Computed values

Calculations on Ruddlesden-Popper Ba2ZrO4 (I4/mmm) (uniaxial strain ε = +3% along [001]) with r2SCAN yield a volume per atom of 17.2 Å3/atom. Experiment gives unstrained Ba2ZrO4 (I4/mmm) a volume of 17.16 Å³/atom (diffraction).
With r2SCAN, we obtain for Al2 O6 Te1 (P-31m) (under biaxial strain of -1.5% in the (11-20) plane) a volume per atom of 9.0 Å3/atom.
Calculations on Zr5Te4 (I4/m) with CHGNet 0.3.0 (machine-learned potential) yield a volume per atom of 25.8 Å3/atom. Experiment gives Zr5Te4 (I4/m) a volume of 24.74 Å³/atom (293 K, diffraction).
With PET-OMat-S (machine-learned potential), we obtain for Ce1 Cu2 Sn2 (I4/mmm) a volume per atom of 21.6 Å3/atom.
Calculations on Al6 Cu1 Ru2 (C2/m) with SevenNet-l3i5 (machine-learned potential) (remark: doubtful: it relaxed to a cell whose proportions differ from the given one's by over 8%) yield a volume per atom of 14.0 Å3/atom.
With vdW-DF-C09, we obtain for Ta2Ir (I4/mmm) a volume per atom of 16.6 Å3/atom.
With HISS, we obtain for As2 Cu2 Ge1 Hf2 Si1 (P-4m2) a volume per atom of 16.0 Å3/atom.
With vdW-DF2, we obtain for Ba1 Ga2 Pt1 Zn1 (I-4m2) a volume per atom of 25.1 Å3/atom.
With HSE06, we obtain for HfZr2VN4 (C2) (spins alternating (110) planes) a volume per atom of 11.3 Å3/atom.
Calculations on Al2 Cu4 Y3 (C2/m) with LDA yield a volume per atom of 17.9 Å3/atom.
With PBEsol, we obtain for Au1 Hf3 N1 (Pm-3m) (under biaxial strain of -1% in the (110) plane) a volume per atom of 16.3 Å3/atom.
With PBEsol, we obtain for Ga7P2N2Sb3 (R3m) a volume per atom of 20.8 Å3/atom.
With PBEsol, we obtain for Cs1 O4 Rb2 Rh1 (I-4m2) (uniaxial strain ε = -1% along [001]) a volume per atom of 20.0 Å3/atom.
With PBEsol, we obtain for In4SeS (R-3m) (at 2 GPa) a volume per atom of 24.2 Å3/atom.
Calculations on Bi2 Fe1 Nb6 (P-62m) (under biaxial strain of -3% in the (11-20) plane) with MACE-MPA-0 (machine-learned potential) yield a volume per atom of 18.6 Å3/atom.
With PBEsol, we obtain for Sc2SiSe (R-3m) a volume per atom of 19.8 Å3/atom.
Calculations on Cd1 I6 Mg2 (C2/m) (P = 8 GPa) with MACE-MPA-0+D3(BJ) (machine-learned potential) yield a volume per atom of 27.6 Å3/atom.
Calculations on Al4 As4 Hg1 S1 (R3m) with r2SCAN yield a volume per atom of 23.4 Å3/atom.
Calculations on ZnPo (P63mc) (+1% biaxial strain in the (0001) plane) with PBEsol yield a volume per atom of 31.4 Å3/atom. In experiments on unstrained ZnPo (F-43m), the volume is 31.39 Å³/atom (diffraction).
With MACE-MPA-0 (machine-learned potential), we obtain for Au1 Ge2 Pd8 (C2/m) (under biaxial strain of -3% in the (001) plane) a volume per atom of 15.4 Å3/atom.
Calculations on Ag1 Ba2 O4 Y1 (P4/mmm) (P = 10 GPa) with HSE06 yield a volume per atom of 18.2 Å3/atom.
With MACE-MPA-0 (machine-learned potential), we obtain for F6 In2 Mo1 Na1 (P4/mmm) (P4/mmm ordering, 67% unlike pairs) a volume per atom of 17.7 Å3/atom.
With PBEsol, we obtain for Fe1 Ga5 U1 (P4/mmm) (uniaxial strain ε = +3% along [110]) (remark: doubtful) a volume per atom of 16.9 Å3/atom.
Calculations on Hg4SSeTe2 (I-4) (+1.6% biaxial strain in the (100) plane) with Stillinger-Weber (force field) yield a volume per atom of 30.3 Å3/atom.
With PBEsol, we obtain for Ge3 Si1 (C2/m) (uniaxial strain ε = +1.5% along [100]) a volume per atom of 22.4 Å3/atom.
Calculations on Mn4GaC2As (P-6m2) (at 3 GPa) with r2SCAN yield a volume per atom of 11.2 Å3/atom.
Calculations on Pd12In2AlGa (I4/mmm) with SevenNet-l3i5 (machine-learned potential) yield a volume per atom of 15.8 Å3/atom.
Calculations on C6H3F5O3Se (P-1) (P = 1.5 GPa) with rVV10 yield a volume per atom of 10.5 Å3/atom.
With MS1, we obtain for Co2 W1 (C2/m) a volume per atom of 11.8 Å3/atom.
Calculations on Se4 Sn5 Te1 (Immm) with PBEsol yield a volume per atom of 27.3 Å3/atom.
With r2SCAN, we obtain for Fe3 Mn1 Pd1 Pt5 (Pmm2) (remark: not the ground state) a volume per atom of 14.4 Å3/atom.
With PBEsol, we obtain for PdNiPtSi2 (Pmc21) (+1.2% biaxial strain in the (100) plane) a volume per atom of 13.2 Å3/atom.